Computed values

Crystal; Space group; Case; Functional; Result; experiment
monoclinic cobalt thiophosphate; C2/m, monoclinic; -; optB88-vdW; "electronic density of states near the Fermi level (within about 0.2 eV) 0.343 states/eV per atom; spin polarisation in the vicinity of the Fermi level 86.60 %; maximum atom-resolved spin moment 0.824 μ_B"; ordered moment = 3.36 μB (monoclinic layered, single crystal, for Co, 4 K, single-crystal neutron diffraction)
cubic hafnium(III) nitride; Fm-3m, cubic; on the lattice of TiN; WC; "electronic density of states near the Fermi level (within about 0.2 eV) 0.245 states/eV per atom; mean magnitude of the group velocity on the Fermi surface 12.81 10⁵ m/s"; -